| Crystal | Symmetry | System | measured | Functional | Volume [Å³/atom] |
|---|---|---|---|---|---|
| BaPbO2 | P4/mmm, tetragonal | - | - | DFT-PBE | 20.2 |
| Ba3ZrSn2O9 | P4/mmm, tetragonal | - | - | PET-OMat-S+D3(BJ) (machine-learned potential) | 14.6 |
| Cd3Mg3S4Se2 | P3m1 | - | - | DFT-PBE | 25.8 |
| Ba2Mn3As4 | I222, orthorhombic | - | - | DFT-PBE | 24.0 |
| LiInCl2 | P4/mmm, tetragonal | - | - | PET-OMat-S (machine-learned potential) | 22.9 |
| CdZnSSe | P3m1, trigonal | pressure: 4 GPa | - | PET-OMAD-S (machine-learned potential) | 22.2 |
| Ti6SnSb | P-6m2 | at 7.5 GPa | - | DFT-r2SCAN | 16.8 |
| Mo3ReS8 | Imm2, orthorhombic | +1% (010) biaxial strain | - | rev-vdW-DF2 | 18.0 |
| Al2PAs | P-4m2, tetragonal | - | - | RPBE | 22.7 |
| zinc-blende titanium(III) nitride | - | - | TiN (Fm-3m): volume 9.51 Å³/atom (diffraction) | SevenNet-0 (machine-learned potential) | 12.2 |
| strontium hafnium oxide | Imma, orthorhombic | +3% (001) biaxial strain | - | DFT-PBE | 14.6 |
| HTT La2NiO4 | - | - | volume 13.61 Å³/atom (diffraction) | DFT-PBE | 13.5 |
| InAuO | Cmme, orthorhombic | - | - | MACE-MPA-0 (machine-learned potential) | 21.6 |
| c-boron monophosphide | - | +0.8% (001) biaxial strain | unstrained BP (F-43m): volume 11.77 Å³/atom (diffraction) | WC | 11.9 |
| HfTi5N6 | C2/m, monoclinic | +1.6% (010) biaxial strain | - | GFN1-xTB (tight binding) | 9.5 |
| Hf3Ge2 | P4/mbm | +1.2% uniaxial strain along [110] | - | DFT-r2SCAN | 18.8 |
| TaMo3As4 | P-6m2, hexagonal | -1% axial strain in the [0001] direction | - | DFT-PBE | 16.6 |
| Tl3Mg | P6_3/mmc, hexagonal | +1.5% axial strain in the [11-20] direction | - | PET-OMAD-S (machine-learned potential) | 26.5 |
| Suzuki phase Li6MgF8 | - | -2% (110) biaxial strain | - | DFT-PBEsol | 8.8 |
| Al4P3N | P-43m | - | - | SevenNet-l3i5 (machine-learned potential) | 17.7 |
| AgIn | Pm-3m, cubic | - | - | DFT-r2SCAN | 20.7 |
| SnPtS2Se2 | Pm, monoclinic | - | - | optB86b-vdW | 22.0 |
| ZnO | F-43m | +2% biaxial strain in the (111) plane | unstrained ZnO (P63mc): volume 11.90 Å³/atom (298 K, diffraction) | RPBE | 13.2 |
| Al3GaH12 | R-3m, rhombohedral | - | - | PBEsol+D3 | 11.5 |
| TiMo | C2/m, monoclinic | - | - | DFT-r2SCAN | 16.2 |
| PtHg2 | P4/mmm, tetragonal | -3% axial strain in the [110] direction | unstrained PtHg2 (P4/mmm): volume 21.33 Å³/atom (diffraction) | vdW-DF2 | 25.3 |
| scandium sesquiselenide | Pnma, orthorhombic | -2% (100) biaxial strain | - | DFT-r2SCAN | 20.8 |
| K2CoPtF6 | P4/mmm, tetragonal | - | - | CHGNet 0.3.0 (machine-learned potential) | 15.3 |
| InGa2As3 | P3m1, trigonal | +1.6% (10-10) biaxial strain | - | GFN1-xTB (tight binding) | 25.0 |
| α-titanium | P6_3/mmc, hexagonal | - | volume 17.66 Å³/atom (diffraction) | DFT-PBEsol | 16.7 |
| NaBiNH | R3m, rhombohedral | - | - | rev-vdW-DF2 | 15.8 |
| orthorhombic zinc germanium dinitride | - | - | volume 11.40 Å³/atom (diffraction) | DFT-r2SCAN | 11.3 |